First-principles data

At the VASP (HSE06 single points, Freysoldt) level, V_O3 (threefold site) adjacent to Sc in HfO2 with Δμ(O) = −2.8 eV shows a relaxation energy of the first electron of 1.19 eV, an optical depth of the first electron of 2.94 eV and a binding energy of 0.917 eV. At the DFT-r2SCAN level, GdPt2B2C [No. 139] shows a volume of 12.9 Å³/atom. At the DFT-r2SCAN level, Ba2ClF3 [P-3m1] shows an energy of formation of -3.87 eV/atom. At the VASP (PBEsol) level, 10^20.11 cm⁻³ Al-doped Ge–5 at.% Si grown at a temperature of 550 °C shows a log10 of the holes per cm³ of 20.11, a log10 of the solubility per cm³ of 20.48 and a supersaturation of -0.208 eV. At the DFT-r2SCAN level, Ca2HgTh3N4 [No. 166] shows a volume of 19.3 Å³/atom. According to HSE06, with the vacuum from r2SCAN+rVV10, the (11-20) surface of GaAlSe2 [R3m] has an ionisation energy by HSE06 of 5.15 eV and an electron affinity by HSE06 at the most stable face of 3.41 eV. At the r2SCAN+rVV10 level, the (10-1) surface of Zr11Te8 [C2/m] shows a work function of 3.73 eV. According to DFT-PBE, Cs10Cd2O7 [P-1] has a net moment of 0.00 μB/atom. According to DFT-PBE, PtCu (101) [No. 123] has a surface energy of 1.42 J/m2. At the DFT code (r2SCAN) level, GaAs incorporating 25% GaP and 10^17 zinc atoms per cm³, grown at 500 °C with anion share 0.7 under a hydrogen pressure of 10^−1 bar and subsequently heat-treated at 475 °C (remark: an upper limit) shows a log10 of the compensating charge per cm³ of 12. At the DFT-r2SCAN level, Er4Ni2CdSn [I4/mcm] shows a density of 9.12 g/cm³, an energy above competing phases of 33 meV/atom and a states at Fermi level of 0.87 per eV per atom. At the DFT-r2SCAN level, TiNb4Ge3 [No. 140] shows an energy of formation of -0.58 eV/atom. According to DFT-PBE, Co2NiGa3 [No. 164] has a net moment of 0.24 μB/atom. At the DFT-r2SCAN level, Pt5PbP [No. 123] shows an energy of formation of -0.27 eV/atom. According to DFT-PBE, BaCa2LaSi2 (001) [No. 129] has a work function of 1.78 eV. According to RPBE, the (111) surface of PdSn2 [Fm-3m] has an adsorption energy of C by RPBE of 4.48 eV, an adsorption energy of CH3 by RPBE of 0.85 eV and an adsorption energy of C less that of CH3 by RPBE of 3.63 eV. At the DFT-r2SCAN level, Na5Lu6AuS12 [No. 5] shows a net moment of 0.00 μB/atom. At the DFT-r2SCAN level, Pd6InPo [No. 123] shows a net moment of 0.00 μB/atom. According to our DFT code (r2SCAN), 10^19.5 cm⁻³ Ga-doped Ge–50 at.% Si grown at a temperature of 900 °C (remark: in holes, at the solubility limit) has a log10 of the doping limit per cm³ of 20.70. According to r2SCAN+rVV10, CaGa [No. 63] has a net moment of 0.00 μB/atom. According to DFT-r2SCAN, AlB2-type MgB2 [No. 191] has a density of 2.67 g/cm³, an energy above competing phases of -34 meV/atom, a cohesive energy of 4.87 eV/atom and a states at Fermi level of 0.22 per eV per atom. As measured, it has a density of 2.63 g/cm³ (X-ray density) and a cohesive energy of 323.3 kcal/mol (derived from formation enthalpy at 298 K). At the DFT-PBE level, BaAu [No. 194] shows an energy of formation of -0.70 eV/atom. According to r2SCAN+rVV10, anti-CdI2-type Ta2C (01-11) has a surface energy of 3.00 J/m2. According to a fit to the RPA's screening (on r2SCAN's bands), Na4MgGe2Se6 [No. 5] has an inverse range of the screening of 1.16 Å⁻¹. According to rev-vdW-DF2, TiGeO3 [R-3] has a theoretical band gap of a free layer of 1.91 eV. At the DFT-r2SCAN level, cubic Laves phase Au2Pb (111) shows a surface energy of 0.64 J/m2. According to a learned potential, which relaxed it where DFT didn't, Sr3LaAl8 [No. 99] has a volume, as a learned potential alone relaxes it of 25.37 Å³ per atom, a formation energy, as a learned potential alone relaxes it of -0.310 eV per atom and an energy above rivals, as a learned potential alone relaxes it of 54 meV per atom. According to DFT-r2SCAN, CsAlMo2O8 [P-3m1] has a hole self-trapping energy of 0.50 eV and a depth of the self-trapped hole's level of 1.51 eV. At the r2SCAN+rVV10 level, B1 NbC shows a volume of 11.2 Å³/atom. When it is measured, the volume is 11.16 Å³/atom (diffraction). At the DFT code (r2SCAN) level, the 3C polytype of SiC containing 10^18.05 B dopant atoms/cm³ after growth at 1800 °C with anion share 1 (remark: in holes, at the solubility limit) shows a log10 of the doping limit per cm³ of 18.83. At the DFT-r2SCAN level, TlAlCr2O8 [No. 12] shows a density of 4.29 g/cm³, an energy above competing phases of -40 meV/atom and a cohesive energy of 5.00 eV/atom. At the DFT-PBE level, LaThTc3Os [No. 12] shows a net moment of 0.00 μB/atom.